DFT results

## CsIO3 (R3m)
HSE results
calculated smallest direct gap: 4.289 eV
expt.: band gap 4.2 eV (powder)

## SrTiN2 (P4/nmm)
HSE results
calculated smallest direct gap: 1.901 eV
expt.: band gap 1.63 eV (polycrystal, optical absorption edge)

## Ga4P3As (P-43m), on the lattice of Ga4P3Sb
HSE results
calculated smallest direct gap: 1.829 eV

## Mg2STe (P3m1), +1.5% biaxial strain in the (0001) plane
CAM-B3LYP results
calculated smallest direct gap: 5.115 eV
energy relative to the unstrained cell: 3.283 meV/atom
mean in-plane stress, positive in tension: 1.248 GPa

## Hg2ZnSeTe2 (Imm2), at 3 GPa
r2SCAN+rVV10+SOC results
remark: doubtful: the gap is so narrow that the bands may be crossed or inverted
calculated smallest direct gap: 0.041 eV

## CsRbGeBr4 (I4mm), (110) biaxial strain, ε = -1%
evGW0@r2SCAN results
calculated smallest direct gap: 2.386 eV

## BaScAgS2Se (Cmcm)
DD-PBE0 results
calculated smallest direct gap: 2.125 eV

## BaAs2Sb (C2/m)
ωB97X results
calculated smallest direct gap: 4.843 eV